First-principles data

O at the N position (next to 6 W) in W₂MoN₃ [P6̄m2] (biaxial ε∥ = +2% on (0001), doping level 1/12) was studied in GGA-PBEsol, where its substitutional energy equals 0.18 eV.

Ta2Nb2AsP3 [Pmm2] was studied in AM05 (remark: doubtful: it includes the strain energy of another functional's geometry), where its enthalpy of formation equals -0.96 eV atom⁻¹.

Within PET-OMAD-S+D3(BJ) (machine-learned potential), Zn2CdHgSe4 [P-42m] is found to have a vt (polycrystal) of 1.759 km s⁻¹ and a θD from elastic constants of 203.1 K.

Within LDA, a neutral C interstitial defect in Ta₃B₂ [P4/mbm] (30 atoms/cell) is found to have a mean density of states in a window of roughly ±0.4 eV centred on EF of 0.268 states/eV per atom.

The (10-10) surface of Pt2Al3 [P-3m1] (10.9 Å film) was studied in GGA-PBEsol, where its nearest-neighbor distance averaged over all atoms equals 2.479 angstrom, its slab thickness between the outermost nuclei equals 9.474 angstrom and its minimum interatomic distance equals 2.434 angstrom.

Within revPBE, ordered Sc₀.₅In₀.₅N(110) [P4/mmm] (film thickness 9.1 Å) (remark: doubtful: it includes the strain energy of another functional's geometry) is found to have a specific surface energy of 0.74 J m⁻².

The (001) surface of SnGeO4 [P-421m] (12.2 Å film) was studied in r²SCAN, where its ionization energy equals 6.12 eV.

Within PBE+D3(BJ), a neutral Mo vacancy in WMoO4 [P-6m2] (24-atom cell, from the pure elements) is found to have a formation energy of 6.03 eV.

Within GGA-PBEsol, BaCaZr2O6 [Imm2] is found to have a mean atomic volume of 13.7 Å³/atom.

ordered PbSe₀.₅Te₀.₅ [R3̄m] was studied in HSE, where its theoretical direct gap Eg,dir equals 0.895 eV. Experimentally, PbSe0.5Te0.5 (alloy, Fm-3m) has a band gap of 0.3 eV (300 K, optical gap).

A neutral Cd-site vacancy (next to 3 Se and 1 Te) in ordered CdSe₀.₅Te₀.₅ [R3m] (28-atom cell, chemical potentials of the pure elements) was studied in TPSS (remark: doubtful: it includes the strain energy of another functional's geometry), where its formation energy equals 2.66 eV.

ScBSe₃(100) [I4̄m2] (film thickness 3.6 Å) was studied in PET-MAD-S 1.6 (machine-learned potential), where its specific surface energy equals 0.34 J m⁻².

A neutral Ge-site vacancy (site 4 of 5) in Sn₆Ge₅Si [P1] (24 atoms/cell) was studied in r²SCAN, where its average outward breathing displacement of the defect's nearest neighbours equals -0.116 angstrom and its largest displacement of a host atom equals 0.540 angstrom.

Within GGA-PBE, the (010) surface of Ga2AsN [Cm] (10.7 Å film) is found to have an electron affinity (EA) of 3.91 eV.

Within GGA-PBE, the (11-20) surface of HgCd [R-3m] (14.2 Å film) is found to have an E_vac − EF of 4.05 eV.

Fe₃Sn [Fm3̄m] was studied in GGA-PBEsol, where its mean atomic volume equals 12.9 Å³/atom. In the lab, Fe3Sn (P63/mmc) shows a volume of 13.98 Å³/atom (diffraction).

Mg₃RuC₄(100) [Immm] (film thickness 3.4 Å) was studied in GGA-PBEsol, where its specific surface energy equals 1.24 J m⁻².

Within PBE+D3(BJ), a sheet of MoSeTe [P3̄m1] (thickness of 2 layers) is found to have an ionization energy of 5.38 eV.

ZnO [F-43m] was studied in GGA-PBE, where its longitudinal sound velocity vl (polycrystalline) equals 5.803 km s⁻¹, its vt (polycrystal) equals 2.725 km s⁻¹ and its θD from elastic constants equals 395.4 K. In experiments on ZnO (P63mc), the transverse speed of sound is 2.84 km/s (Voigt-Reuss-Hill average of measured elastic constants) and the Debye temperature is 440 K (calorimetric, adiabatic calorimetry below 20 K). In experiments on ZnO (hexagonal, point group 6mm, P63mc), the longitudinal speed of sound is 6400 m/s (single crystal, extensional mode).

Ti₂WSi₂Ge₄ [C2] was studied in GGA-PBEsol, where its theoretical band gap Eg equals 0.00 eV.

Within r²SCAN, purple plague (AuAl₂) is found to have a cell parameter a of 6.010 angstrom, a density of 7.677 g/cm3, a nearest-neighbor distance averaged over all atoms of 2.602 angstrom and a minimum interatomic distance of 2.602 angstrom. When it is measured, a = 5.997 Å (293 K, specimen composition Al1.95Au, X-ray diffraction) and the density is 7.5 g/cm³ (C1).

cubic gallium(III) phosphide(110) (film thickness 5.8 Å) was studied in HSE06@PBE, where its theoretical band gap Eg equals 1.13 eV. Measurements on bulk GaP (zincblende, F-43m) find a band gap of 2.25 eV (indirect).

A sheet of BN (boron nitride) [P6̄m2] (layer number N = 1) was studied in LDA (remark: doubtful: it includes the strain energy of another functional's geometry), where its enthalpy of formation equals -1.50 eV atom⁻¹.

Within rSCAN, C at the N position (next to 1 Ga and 3 In) in InGa₃Al₂N₆ [P3m1] (16.7% C-doped) (remark: doubtful) is found to have a M_tot per cell of 0.235 μB and a maximum local spin moment of 0.126 μB.